According to MACE-MPA-0+D3(BJ) (machine-learned potential), NdOI [P4/nmm, No. 129] has a volume of 24.6 Å³/atom.

At the PET-OMAD-S (machine-learned potential) level, Zr2WMoN4 [Cm] shows a volume of 10.9 Å³/atom.

According to DFT-r2SCAN, SnSi11 [C222, No. 21] (biaxially strained by +0.8% in the (001) plane) has a volume of 16.5 Å³/atom.

According to PET-OMat-S (machine-learned potential), W2CrO9 [Cmmm, No. 65] has a volume of 15.1 Å³/atom.

At the DFT-PBEsol level, Y3Au3Sb4 [I-43d, No. 220] (biaxially strained by -1.2% in the (001) plane) shows a volume of 23.2 Å³/atom. Measurements on unstrained Y3Au3Sb4 (I-43d) find a volume of 23.66 Å³/atom (diffraction).

At the PET-MAD-S 1.6 (machine-learned potential) level, pyrochlore Pb2Ta2O7 [Fd-3m] shows a volume of 14.0 Å³/atom.

According to DFT-PBEsol, MgCu2 [Fd-3m] (at 10 GPa) has a volume of 12.9 Å³/atom. Measurements on MgCu2 (Fd-3m) at ambient pressure find a volume of 14.42 Å³/atom (diffraction).

According to DFT-PBE, B2 AuMg [Pm-3m, No. 221] (uniaxial strain ∥ [001]: +3.6%) has a volume of 18.1 Å³/atom. In the lab, unstrained AuMg (Pm-3m) shows a volume of 17.31 Å³/atom (diffraction).

At the GFN1-xTB (tight binding) level, GeSi2 [P-3m1, No. 164] (biaxially strained by +1.2% in the (0001) plane) shows a volume of 23.1 Å³/atom.

At the DFT-PBEsol level, PrN2 [Fm-3m, No. 225] (under 6 GPa pressure) shows a volume of 14.9 Å³/atom.

At the DFT-PBEsol level, In [I-43d] shows a volume of 25.7 Å³/atom. Experimentally, In (I4/mmm) has a volume of 26.14 Å³/atom (diffraction).

According to DFT-PBEsol, TaSiC2 [P6_3mc, No. 186] has a volume of 12.2 Å³/atom.

According to PET-OMat-S (machine-learned potential), ScFeRh [Imma, No. 74] has a volume of 15.5 Å³/atom.

At the DFT-PBE level, Pb3STe2 [I4/mmm] shows a volume of 33.2 Å³/atom.

At the PET-MAD-S 1.6 (machine-learned potential) level, AgAu4Pd [P-6m2, No. 187] (under 12 GPa pressure) shows a volume of 16.2 Å³/atom.

According to PW91, Y3NbO7 [Cmmm, No. 65] (under 20 GPa pressure) has a volume of 12.3 Å³/atom.

According to DFT (LDA), cubic NiO (biaxially strained by -1.5% in the (001) plane) (remark: not the ground state; doubtful) has a volume of 8.2 Å³/atom. As measured, unstrained NiO (Fm-3m) has a volume of 9.11 Å³/atom (diffraction).

According to DFT-r2SCAN, perovskite-type Sc3InB (under 6 GPa pressure) has a volume of 19.3 Å³/atom. When Sc3InB (Pm-3m) at ambient pressure is measured, the volume is 18.96 Å³/atom (diffraction).

At the DFT-r2SCAN level, ThOs2B2 [Fddd, No. 70] shows a volume of 15.2 Å³/atom.

At the DFT-PBEsol level, Ta3C2Si [P63/mmc] (-1.5% biaxial strain in the (0001) plane) shows a volume of 12.5 Å³/atom.

At the revTPSS level, SnSiO4 [I41/a] shows a volume of 9.8 Å³/atom.

According to SCAN, TlAuBi2 [P4/mmm] has a volume of 26.9 Å³/atom.

At the SevenNet-0 (machine-learned potential) level, MnCo3 [R-3m, No. 166] (biaxially strained by -0.5% in the (0001) plane) shows a volume of 10.2 Å³/atom.

At the PBE+D3(BJ) level, Ga6TeSe2S3 [Cm] shows a volume of 24.0 Å³/atom.